Computed values

Q: What does HSE06 give for Pd3InSn2 in P6/mmm?
A: The computed E_gap is 0.00 eV.

Q: What does MACE-MPA-0 (machine-learned potential) give for K2BiRuO6 in Fm-3m (on the lattice of K2NbRuO6)?
A: The longitudinal wave velocity of the polycrystalline aggregate is 6.615 km/s, the transverse acoustic velocity vT in polycrystalline form is 3.352 km/s and the Debye temperature from elastic constants is 478.2 K.

Q: What does LDA give for CCl3F3Si in C2/m?
A: The computed min. direct gap is 5.946 eV.

Q: What does vdW-DF-C09 give for Pt3Ir2CuAl6 in Cmmm?
A: The E_f is -0.79 eV per atom.

Q: What does SCAN+rVV10 give for NpIr2 in R-3m?
A: The magnetization M is 0.00 μB per atom.

Task: estimate the HSE06 result for Ir2Pb in Pnma.
Answer: E_f 0.41 eV per atom

Q: What does PBEsol give for Ag2Cu2O3 in I41/amd (at 6 GPa) (remark: doubtful)?
A: The volume per atom is 12.4 Å³/atom.
Experiment gives Ag2Cu2O3 (I41/amd) at ambient pressure a volume of 13.22 Å³/atom (diffraction).

Q: What does r2SCAN give for zinc-blende mercury sulfide (+1.2% uniaxial strain along [110])?
A: The volumetric mass density is 7.361 g/cm^3, the avg. NN distance rNN is 2.573 Å, the shortest S nearest-neighbour distance is 2.573 Å, the longest center-to-vertex distance in the S coordination polyhedron is 2.575 Å and the mean ε_trans is -0.465 %.
Experimentally, unstrained HgS (metacinnabar, F-43m) has a density of 7800 kg/m³.

Q: What does MACE-MPA-0 (machine-learned potential) give for Ta2WMo6 in C2/m (+1% uniaxial strain along [001])?
A: The elastic strain energy is 1.574 meV per atom and the axial stress under uniaxial loading (tensile positive) is 3.108 GPa.

Task: estimate the r2SCAN result for FeCo5Ga4 in P4/mmm (-0.8% biaxial strain in the (100) plane).
Answer: magnetization M 0.62 μB per atom

Task: estimate the PBEsol result for Fe6GaTl in P4/mmm (+1.5% biaxial strain in the (001) plane).
Answer: lattice parameter along the a axis 3.799 Å, unit-cell edge length c 7.051 Å, volumetric mass density 9.941 g/cm^3, avg. NN distance rNN 2.550 Å, shortest Tl nearest-neighbour distance 2.678 Å and longest center-to-vertex distance in the Tl coordination polyhedron 2.686 Å

Task: estimate the MS-B86bl result for Hg2PoTe in P4/mmm (+2% uniaxial strain along [110]).
Answer: volume per atom 29.1 Å³/atom

Task: estimate the r²SCAN+D4 result for C14H10In2Cl4O4 in P-1.
Answer: E_f -0.52 eV per atom

Q: What does optB88-vdW give for Cd3Y3AgCuZn in P-6 (remark: doubtful: it includes the strain energy of another functional's geometry)?
A: The E_f is -0.37 eV per atom.

Task: estimate the PBEsol result for FeIn in P6/mmm (spins 120° order).
Answer: avg. NN distance rNN 2.631 Å

Q: What does BLYP give for NiB2SiO6 in R-3?
A: The magnetization M is 0.20 μB per atom.